Computed values

When Rb2SBr4 (I4/mmm, tetragonal) is calculated with DFT-PBEsol, the K0 is 10 GPa. We ran MACE-MPA-0 (machine-learned potential) on Ti4TaNb3 (P4/mmm, tetragonal) (remark: doubtful: it relaxed to a cell whose proportions differ from the given one's by over 8%) and found that its E_f is 0.08 eV/atom. We ran DFT-r2SCAN on Al2Ga3N4P (R3m, rhombohedral) (under 6 GPa pressure) and found that its lattice parameter a is 3.219 Å, its c lattice constant is 40.35 Å, its density is 4.815 g/cm³, its average nearest-neighbour interatomic distance is 1.938 Å, its d_min(N–first shell) is 1.873 Å and its longest N bond length in the first coordination shell is 1.963 Å. When BiAuCa (P6_3mc, hexagonal) (-1.5% equibiaxial strain in (0001)) is calculated with DFT (LDA), the electronic density of states near the Fermi level (within about 0.2 eV) is 0.209 states/eV per atom. When unstrained NiLa2O4 (I4/mmm) is measured, the volume is 13.52 Å³/atom (diffraction). When high-temperature tetragonal NiLa2O4 (-1% equibiaxial strain in (001)) is calculated with DFT-r2SCAN, the atomic volume is 13.3 A^3/atom. When gray arsenic (under 0.5 GPa pressure) is calculated with HSE12s, the electronic density of states near the Fermi level (within about 0.2 eV) is 0.048 states/eV per atom. When stillwellite-type barium borophosphate is calculated with mBEEF, the theoretical minimum vertical band gap is 6.715 eV. When SiO2 (Cc) (+0.75% biaxial strain in the (001) plane) is calculated with DFT-HSE06 (remark: doubtful), the mh* (harmonic average over directions) is 2.465 m_e. We ran mTASK on Sb4Se3Te3 (R-3m, rhombohedral) and found that its mh* (harmonic average over directions) is 0.146 m_e. When In4NP2As (Pm, monoclinic) (-3% equibiaxial strain in (100)) is calculated with DFT-r2SCAN, the atomic volume is 22.4 A^3/atom. When FeScBa2O6 (P4/mmm, tetragonal) (parallel spin configuration) is calculated with DFT-PBEsol, the atomic volume is 12.7 A^3/atom. When AuAgCs2Cl6 (I4/mmm, tetragonal) is calculated with rSCAN, the electron effective mass is 0.32 m_e. When Sr4N2HCl (R-3m, rhombohedral) is calculated with GW (G0W0@r2SCAN), the theoretical E_gap is 2.94 eV. We ran DFT (LDA) on cubic titanium carbide (-1% uniaxial deformation along [110]) and found that its electronic density of states near the Fermi level (within about 0.2 eV) is 0.153 states/eV per atom and its ⟨vF⟩ is 5.426 10⁵ m/s. We ran DFT-PBEsol on Sn3NiEu (I4mm, tetragonal) (-1.6% equibiaxial strain in (001)) and found that its electronic density of states near the Fermi level (within about 0.2 eV) is 0.503 states/eV per atom, its near-EF spin polarization is 38.39 %, its maximum spin magnetic moment on a single atom is 6.564 μ_B, its strain energy is 4.696 meV per atom and its mean in-plane stress σ∥ (positive = tensile) is -2.005 GPa. When C18H14O2S2 (P-1, triclinic) (under 1 GPa pressure) is calculated with SCC-DFTB+LJ (tight binding), the theoretical minimum vertical band gap is 1.325 eV. When MgAgCaSr (Pm, monoclinic) is calculated with DFT-r2SCAN, the electronic density of states near the Fermi level (within about 0.4 eV) is 0.710 states/eV per atom. When AlMg2Si2 (Immm, orthorhombic) is calculated with r2SCAN+SOC, the atomic volume is 17.9 A^3/atom. We ran DFT (LDA) on phase III sodium sulfate and found that its theoretical E_gap is 4.92 eV. When SrCo2Ga5 (Immm) is calculated with DFT-HSE06, the atomic volume is 17.4 A^3/atom. When PbS (rock salt, Fm-3m) at ambient pressure is measured, the refractive index is 4.1 (300 K). We ran mBJ on PbS (lead sulfide) (Cmcm, orthorhombic) (under 6 GPa pressure) and found that its photon energy at which the absorption coefficient reaches 10 μm⁻¹ is 2.181 eV, its reflectance at 589 nm is 40.30 %, its index of refraction at 589 nm is 4.449, its index of refraction at 193 nm is 1.272 and its imaginary part of the refractive index at 193 nm is 2.149. When Y2Pt3PdCd2 (P3m1) is calculated with N12, the electronic density of states near the Fermi level (within about 0.2 eV) is 0.414 states/eV per atom. When ZnFe2Sc2 (Immm, orthorhombic) is calculated with DFT-r2SCAN, the atomic volume is 16.6 A^3/atom. When Sn2TiIn3N2 (P3m1, trigonal) is calculated with PET-OMat-S (machine-learned potential), the atomic volume is 20.4 A^3/atom. We ran DFT-r2SCAN on Ti4FeNi3 (P4/mmm) and found that its E_f is -0.31 eV/atom. We ran MGGAC on Co2Ru2TiHfSc2 (P4mm, tetragonal) and found that its total magnetic moment per atom is 0.10 μB/atom. When 9R-BaGeO3 (R-3m) is calculated with DFT-r2SCAN, the mh* (harmonic average over directions) is 1.856 m_e, the VRH shear modulus G is 75.16 GPa, the Young's modulus E in the Hill approximation is 188.6 GPa, the C11 is 234.9 GPa and the C12 is 80.03 GPa. When Zn2LaSrSi2 (C2/c, monoclinic) is calculated with DFT-PBEsol, the E_f is -0.54 eV/atom. We ran DFT-PBEsol on Ca2NiCd3Ga4 (P-4m2) and found that its E_f is -0.25 eV/atom. When Rb3SiTe3 (C2/m, monoclinic) (at the lattice parameters of K3SiTe3) is calculated with SevenNet-0 (machine-learned potential), the K0 is 16 GPa. We ran DFT-PBEsol on graţianite (Bi2MnS4) (moments aligned ferromagnetically) and found that its E_f is -0.44 eV/atom. When Cr2MnGeSe6 (R3, rhombohedral) is calculated with DFT-HSE06, the theoretical E_gap is 0.00 eV.